Calculations on NaLiZnS2 (P3m1) with HSE06 yield an average volume per atom of 18.4 A^3/atom.
With PBEsol, we obtain for FePt5 (P4/mmm) (spins up-up-down) a net magnetic moment μ of 0.16 Bohr magnetons per atom.
With SOGGA, we obtain for trigonal RhIrSrO₆ (P-31m) a mean density of states in a window of roughly ±0.4 eV centred on E_F of 0.731 states/eV per atom, an electron spin polarization in an energy window around E_F of 2.83 % and a largest local magnetic moment (spin contribution) of 0.376 Bohr magnetons.
Calculations on AgCN (R3m) with vdW-DF-C09 yield an elastic stiffness constant C13 of 30.46 GPa, an elastic stiffness constant C33 of 455.0 GPa, an elastic stiffness constant C44 of 0.64 GPa and a Poisson's ratio ν_H in the Hill approximation of 0.350.
With HSE06, we obtain for tetragonal Pd₄OsSc₅ (P4/mmm) a mean density of states in a window of roughly ±0.2 eV centred on E_F of 0.411 states/eV per atom.
With PET-OMat-S (machine-learned potential), we obtain for MoW6Al (R-3m) an elastic stiffness constant C44 of 93.64 GPa, a Poisson's ratio ν_H in the Hill approximation of 0.321, a polycrystalline longitudinal sound velocity of 5.029 km/s, a v_t (polycrystal) of 2.584 km/s and a Debye temperature from elastic wave velocities of 342.4 K.
With PET-OMat-S (machine-learned potential), we obtain for tetragonal Al₅CoNbTi₃ (P4mm) (remark: without LO-TO splitting) a highest-frequency Γ mode without LO–TO splitting of 356 cm-1.
With r2SCAN, we obtain for Pb2SnZrO6 (P4/mmm) a density of 8.537 g/cm^3, a mean NN distance of 2.216 Å, a unit-cell edge length a of 4.134 Å, a c lattice constant of 8.197 Å and a mean Zr-site bond distance (CN = 6) of 2.072 Å.
With OFR2, we obtain for hexagonal ZnLuGe (P6₃/mmc) (in the unit cell of LaZnGe) a mean density of states in a window of roughly ±0.2 eV centred on E_F of 0.417 states/eV per atom.
With PBEsol, we obtain for orthorhombic Co₈InSiAl₆ (Fmmm) (spin-unpolarized) a mean density of states in a window of roughly ±0.4 eV centred on E_F of 0.600 states/eV per atom and an E − E(FM start) of 1.48 meV per Co atom.
Calculations on Mn2NiMg3 (P4/mmm) with PBEsol yield a mean density of states in a window of roughly ±0.2 eV centred on E_F of 0.757 states/eV per atom, an electron spin polarization in an energy window around E_F of -56.66 %, a largest local magnetic moment (spin contribution) of 3.221 Bohr magnetons, a MAE (positive for easy axis) of 0.067 meV/atom, a volumetric magnetocrystalline anisotropy K_mc (positive for easy axis, negative for easy plane) of 0.705 MJ/m³ and an orbital contribution to the magnetic moment of the most magnetic element of 0.019 Bohr magnetons.
With r2SCAN, we obtain for triclinic V₂CuO₆ (P-1) (under biaxial strain of -0.8% in the (001) plane) an average volume per atom of 12.0 A^3/atom.
With PBEsol, we obtain for monoclinic GaAlZn₈ (C2/m) (under biaxial strain of -1% in the (001) plane) (remark: doubtful) a strain-induced change in total energy of 1.488 meV/atom.
Calculations on monoclinic RhLi₃H₆ (C2/m) with MS2 yield a calculated band gap of 3.72 eV.
Calculations on triclinic Cu₂B₂S₃Se (P1) (C2 ordering, 50% unlike pairs) with HSE03 yield a calculated band gap of 2.36 eV.
With r2SCAN+D3(BJ), we obtain for monoclinic Mo₃SSe₅ (Cm) (under biaxial strain of +1.5% in the (001) plane) (remark: doubtful) an electron effective mass of 0.66 m0.
Calculations on hexagonal Sn₂Rh₃Ba (P6/mmm) (under biaxial strain of -3% in the (11-20) plane) with WC (remark: doubtful) yield a mean density of states in a window of roughly ±0.2 eV centred on E_F of 0.314 states/eV per atom.
With AM05, we obtain for monoclinic Ga₂SSe₂ (C2/m) an average volume per atom of 22.1 A^3/atom.
Calculations on tetragonal Zn₂CoMn (I4/mmm) (external pressure of 3 GPa) with r2SCAN yield a mean density of states in a window of roughly ±0.2 eV centred on E_F of 0.272 states/eV per atom, an average electron speed at the Fermi level of 7.111 10⁵ m/s, an electron spin polarization in an energy window around E_F of -9.70 %, a largest local magnetic moment (spin contribution) of 3.646 Bohr magnetons and an orbital contribution to the magnetic moment of the most magnetic element of 0.007 Bohr magnetons.
With r2SCAN, we obtain for polydymite (Ni₃S₄) (external pressure of 8 GPa) an average volume per atom of 14.0 A^3/atom. When Ni3S4 (Fd-3m) at ambient pressure is measured, the volume is 15.10 Å³/atom (diffraction).
Calculations on trigonal HfZr₂S₂Se₄ (P3m1) (under biaxial strain of -0.75% in the (0001) plane) with r2SCAN+rVV10 yield a median of the optical transition energies of 3.390 eV, a strain-induced change in total energy of 1.412 meV/atom and a half-trace of the in-plane stress tensor (compression negative) of -1.174 GPa.
Calculations on orthorhombic PdGe₂ (Cmce) with r2SCAN yield a Debye temperature from elastic wave velocities of 263.5 K.
With PBEsol+SOC, we obtain for triclinic C₁₄H₁₆Cu₂N₈S₄ (P-1) (external pressure of 1.5 GPa) a largest local magnetic moment (spin contribution) of 0.418 Bohr magnetons and a largest orbital moment magnitude on any atom of 0.021 Bohr magnetons.
With r2SCAN, we obtain for orthorhombic Ga₂CuHf (Cmcm) (external pressure of 8 GPa) an average volume per atom of 14.8 A^3/atom.